Computed values

With r²SCAN, we obtain for NaMoCl6 (R-3, #148) (+1% uniaxial strain along [0001]) a length of lattice vector a of 6.328 Å, a c of 17.70 Å, a calculated density of 2.691 g/cm3, an average nearest-neighbour interatomic distance of 2.398 Å, a min. Cl–1NN distance of 2.337 Å and a d_max from Cl to its first coordination shell of 2.337 Å.

With r²SCAN, we obtain for BaSrZnAs2 (Cmc21) an atomic volume of 29 A^3/atom.

Calculations on Y3N2 (P-3m1, #164) with GGA-PBEsol yield a product of resistivity and electron mean free path along the c direction of 121.3 10⁻¹⁶ Ω m².

Calculations on Ba2BiNbO6 (R-3, #148) (-1% biaxial strain in the (0001) plane) with r²SCAN yield a computed band gap of 2.4 eV. Measurements on Ba2BiNbO6 (double perovskite, R-3) find a band gap of 2.8 eV (film, 300 K, UV-vis-NIR absorption).

With HSE, we obtain for cubic MgSiO3 perovskite a heat of formation of -2.5 eV per atom. In experiments on MgSiO3 (enstatite, Pbca), the formation enthalpy is -1546.8 kJ/mol, or -3.2063 eV/atom (298 K).

With r²SCAN, we obtain for Au6LiAg (Cmmm, #65) (+0.75% uniaxial strain along [010]) an atomic volume of 17 A^3/atom.

With vdW-DF-C09, we obtain for LiIrBi2O6 (R3) a DOS near E_F (about ±0.4 eV) of 0.505 states/eV per atom.

With optB88-vdW, we obtain for MoTiSi3C5 (P3m1, #156) a heat of formation of 0.0 eV per atom.

With HISS, we obtain for MoPt2-type WPt2 (at 8 GPa) a minimum optical phonon frequency ω_min at the Γ point (imaginary modes negative) of 123.9 1/cm.

Calculations on V4Au3 (P6/mmm, #191) with PET-OMat-S (machine-learned potential) yield an elastic constant C44 of 66.29 GPa, a highest Gamma-point phonon wavenumber of the calculated cell of 299.6 1/cm, a Poisson's ratio (Hill) of 0.308, a v_L (polycrystal) of 4.484 km/s, a S-wave velocity of the polycrystalline material of 2.362 km/s and a Debye temperature from elastic constants of 309.9 K.

With r²SCAN, we obtain for Ba2PtCuSb2 (P-6m2, #187) a product of resistivity and electron mean free path along the c direction of 1278 10⁻¹⁶ Ω m².

With r²SCAN, we obtain for Ba2SrCd2 (P-3m1) (on the lattice of Ba2SrIn2) a DOS near E_F (about ±0.2 eV) of 1.137 states/eV per atom, an orientationally averaged unscreened plasma frequency of 2.694 eV, a free-carrier plasma energy in the ab plane of 2.429 eV, an intraband plasma energy for polarisation parallel to the c axis of 3.157 eV, a direction-averaged resistivity scaling figure of merit (ρ_0λ) of 23.50 10⁻¹⁶ Ω m² and an in-plane ρλ product of 27.10 10⁻¹⁶ Ω m².